Task: estimate the r²SCAN result for Sr<sub>3</sub>Ti<sub>3</sub>O<sub>8</sub> (space group Pmmm, no. 47) (remark: the magnetic order is undecided).
Answer: largest atomic magnetic moment 0.13 Bohr magnetons, saturation magnetisation μ_0M_s 0.03 T, absolute DOS spin polarization at E<sub>F</sub> 46 % and energy by which FM order is favored over the best competing order 2 meV per magnetic atom

Q: What does r²SCAN give for GdAgTi<sub>2</sub>O<sub>6</sub> (space group Pmc2<sub>1</sub>, no. 26)?
A: The elastic shear modulus is 70 GPa and the elastic modulus (E) is 185 GPa.

Q: What does r2SCAN's bands fitted to HSE06's (with spin-orbit coupling) give for LaCo<sub>4</sub>Sn<sub>3</sub>Sb<sub>9</sub> (space group R3, no. 146) (temperature: 300, bands: hse06, carriers: electrons, doping: 19)?
A: The HSE06+SOC band gap of the bands used is 0.39 eV.

Q: What does r²SCAN give for LiBAs (space group P-3m1, no. 164)?
A: The magnetic moment is 0.00 μB/atom.

Q: What does r2SCAN, with independent particles give for 312 MAX phase Ti<sub>3</sub>SnC<sub>2</sub>?
A: The film extinction coefficient at 248 nm is 2.63 and the thin-film refractive index (n) at λ = 248 nm is 2.05.

Task: estimate the r2SCAN+rVV10 result for InSbSi<sub>2</sub>Te<sub>6</sub> (space group R3, no. 146) (temperature: 300).
Answer: lattice thermal conductivity along the c axis at 300 K (BTE, r2SCAN) 0.70 W/mK

Q: What does r²SCAN give for Zr<sub>4</sub>Nb<sub>3</sub>VC<sub>4</sub>N<sub>4</sub> (space group P4mm, no. 99)?
A: The magnetic moment is 0.00 μB/atom.

Q: What does HSE give for CeHf<sub>2</sub>GeO<sub>8</sub> (space group I-42m, no. 121)?
A: The V/N is 11.6 Å³ per atom.

Task: estimate the r²SCAN result for Ni<sub>4</sub>Ga<sub>3</sub>Al (space group Im-3m, no. 229).
Answer: crystallographic density D<sub>x</sub> 8.24 g/cm^3, atomization energy per atom 4.28 eV/atom and electronic DOS g(E<sub>F</sub>) 0.408 per eV per atom

Task: estimate the r2SCAN+rVV10 result for TlCuZrSe<sub>3</sub> (space group Cmcm, no. 63) (temperature: 300).
Answer: lattice contribution to the thermal conductivity at 300 K, maximized over direction (Boltzmann equation, r2SCAN functional) 1.98 W/mK, direction-averaged phonon thermal conductivity of the isotopically pure crystal at 300 K from the Boltzmann transport equation with r2SCAN 1.34 W/mK, four-phonon contribution to the total scattering rate of heat-carrying phonons at 300 K (BTE, r2SCAN) 17.7 %, MFP below which phonons contribute 50% of κ<sub>lat</sub> at 300 K (r²SCAN, BTE) 3.9 nm, aa component of the lattice thermal conductivity tensor at 300 K (BTE with r2SCAN force constants) 1.98 W/mK and b-axis lattice thermal conductivity at 300 K from the Boltzmann transport equation with r2SCAN 0.56 W/mK
Experiment gives TlCuZrSe3 (Cmcm) a thermal conductivity of 0.88 W/(m K) (295 K).

Task: estimate the r²SCAN result for In4S3 (space group C2/m).
Answer: calculated bandgap energy 1.41 eV

Q: What does r2SCAN with spin-orbit coupling give for LiAlTi2N4 (space group P2/m)?
A: The signed inversion gap at the r2SCAN level (positive if normal, negative if inverted) is 0.15 eV.

Task: estimate the the free ion's multiplets result for Pr<sub>2</sub>ZnSn<sub>4</sub> (space group Pnma, no. 62).
Answer: free-ion μ<sub>eff</sub> of the f ion at 300 K 3.6 Bohr magnetons

Q: What does r²SCAN give for LiBa<sub>3</sub>Nb<sub>2</sub>O<sub>5</sub>(BO<sub>3</sub>)<sub>2</sub>F (space group Imm2, no. 44)?
A: The crystallographic density D<sub>x</sub> is 5.05 g/cm^3, the signed distance to the hull of all other phases (positive above) is 28 meV per atom and the atomization energy per atom is 6.32 eV/atom.

Q: What does r²SCAN give for the (0001) surface plane of Na<sub>2</sub>Ta<sub>3</sub>S<sub>6</sub> (space group R32, no. 155) (differently terminated)?
A: The γ<sub>surf</sub> is 0.77 J/m2.

Task: estimate the r²SCAN result for CsInO2 (space group Pbca).
Answer: V/N 21.1 Å³ per atom

Q: What does r²SCAN give for LiNd2Te8Se2 (space group P-4m2)?
A: The spin polarization of the current (negative for minority spin) is 0.00 %, the minimum directional plasma frequency is 0.39 eV, the intraband plasma frequency maximised over crystal directions is 8.62 eV, the ρλ product is 14.7 10⁻¹⁶ Ω m², the product of bulk resistivity and mean free path along the most favourable axis is 9.8 10⁻¹⁶ Ω m² and the rms group velocity of electrons at the Fermi energy is 13.74 10⁵ m/s.

Q: What does r2SCAN+rVV10 give for the (101) surface plane of Tl<sub>5</sub>SrTiVS<sub>8</sub> (space group P2<sub>1</sub>, no. 4)?
A: The ionization potential (IP) is 5.30 eV.

Q: What does r2SCAN+U give for Lu<sub>2</sub>Cu<sub>6</sub>ScIn<sub>3</sub>O<sub>12</sub> (space group R-3, no. 148)?
A: The magnetic moment is 0.00 μB/atom.

Task: estimate the AMSET without the carriers' screening of phonons (r2SCAN's bands fitted to HSE06's, with spin-orbit coupling) result for full-Heusler Fe<sub>2</sub>TaAl (temperature: 300, bands: hse06, carriers: electrons, doping: 19).
Answer: AMSET electron drift mobility at T = 300 K 735 cm² V⁻¹ s⁻¹, AMSET electron mobility along the second-best axis at 300 K 735 cm² V⁻¹ s⁻¹, relative contribution of polar optical phonons to electron scattering in the pure crystal at 300 K 99 %, 1/τ<sub>POP</sub> (electrons, pure crystal, 300 K) 8.1 per ps, μ<sub>n</sub> from AMSET at 300 K and 10¹⁹ electrons/cm³ 423 cm² V⁻¹ s⁻¹ and electrical conductivity at an electron concentration of 10¹⁹ cm⁻³ and 300 K (AMSET) 678 S/cm

Q: What does HSE give for langbeinite sulfate of potash magnesia?
A: The electronic dielectric constant is 2.29, the frequency of the softest optical mode at the Brillouin-zone center is 37 cm⁻¹ and the ω<sub>max</sub>(Γ) with LO–TO splitting is 1277 cm⁻¹.

Task: estimate the r2SCAN+rVV10 result for Mg<sub>2</sub>TeS (space group R3m, no. 160).
Answer: crystallographic density D<sub>x</sub> 3.14 g/cm^3, signed distance to the hull of all other phases (positive above) 97 meV per atom and atomization energy per atom 3.57 eV/atom

Task: estimate the r²SCAN result for ErSiS (space group P3m1, no. 156).
Answer: elastic shear modulus 51 GPa and elastic modulus (E) 130 GPa

Q: What does AMSET (on r2SCAN's bands) give for ZnBeO2 (space group I-42d) (wavelength: 193, thickness: 1200, diameter: 40, bias: 3, gap: HSE06, bands: semilocal)?
A: The μ<sub>n</sub> (photodiode) is 172.7 cm² V⁻¹ s⁻¹ and the photodiode hole mobility μ<sub>h</sub> is 11.7 cm² V⁻¹ s⁻¹.